Computed values

formula  space group  case  measured  functional  result
Au1 Na1 Pb1  #44  -  -  r²SCAN  volume 25.6 Å³ per atom
Au1 C1 Cs3 N2  #47  -  -  r²SCAN+rVV10  mean electron mass 0.60 electron masses
Al1 Be1 Re3 Si4  #8  -  -  r²SCAN  density 10.30 g/cm³; cohesive energy 5.87 eV/atom
Zr3Sn  Pm-3m  -  Zr3Sn (Pm-3n): volume 22.31 Å³/atom (diffraction)  GGA-PBEsol  volume 21.5 Å³ per atom
Ba4 Pd1 Te3  #229  -  -  r²SCAN+rVV10  density 6.09 g/cm³; energy above competing phases 170 meV/atom; cohesive energy 4.16 eV/atom
Pd1 Pt3  #223  -  -  GGA-PBE  net moment 0.00 μB per atom
Cs2 I6 Re1  #225  -  -  r²SCAN+rVV10  mean electron mass 1.26 electron masses
I8 Li1 Nb3  #156  -  -  HSE06  calculated band gap 1.44 eV
TaSbO4  C2/c  -  TaSbO4 (stibiotantalite, Pna21): density 7.5 g/cm³ (single crystal, specific gravity); TaSbO4 (Pna21): band gap 3.7 eV (powder, diffuse reflectance)  HSE06  calculated least direct gap 3.80 eV; density 7.66 g/cm³; energy above competing phases 124 meV/atom
LuRhO3 perovskite  -  -  formation enthalpy -1180 kJ/mol (at 298 K, by a solid-electrolyte electrochemical cell)  r²SCAN  energy of formation -2.41 eV per atom
CrB-type SrGe  -  -  -  GGA-PBEsol  resistivity at 300 K 36.0 μΩ cm
Ge1 Pd1 S3  #51  -  Ge1 Pd1 S3 (monoclinic): density 4.298 g/cm³ (X-ray density)  r²SCAN+rVV10  density 4.28 g/cm³; energy above competing phases 10 meV/atom; cohesive energy 3.97 eV/atom
Cu2 Na1 P2 Sr1  #187  -  -  r²SCAN  phonon-limited resistivity at 300 K along the best direction in r2SCAN 10.15 μΩ cm; ratio of the highest to the lowest resistivity by direction in r2SCAN 91.83; phonon-limited resistivity at 77 K by Ziman's formula in r2SCAN 1.86 μΩ cm; rise of the phonon-limited resistivity with temperature at 300 K in r2SCAN 0.39 % per K; Drude lifetime of the electrons at 300 K in r2SCAN 21.3 fs; plasma energy in r2SCAN 3.90 eV
Ag1 In1 Pt2  #139  -  -  r²SCAN  calculated band gap 0.00 eV
Ba3 Bi2 H1 K1  #71  element: Ba  -  PET-MAD, harmonic (on a structure that the potential relaxed and DFT didn't)  lowest optical phonon at Γ (negative if imaginary) by a learned potential -77 cm⁻¹; highest phonon at Γ without the LO shift by a learned potential 836 cm⁻¹; lowest phonon among the waves that double the cell (negative if imaginary) by a learned potential -58 cm⁻¹; most imaginary phonon (negative, or 0 if there is none) by a learned potential -77 cm⁻¹; top of the phonon spectrum by a learned potential 957 cm⁻¹
Li2 N3 Tc1  #36  -  -  an independent-particle absorption spectrum (r²SCAN, shifted to HSE06's gap)  birefringence at 589 nm 0.207; refractive index at 589 nm 2.87; calculated height of the onset of absorption above the band gap 0.26 eV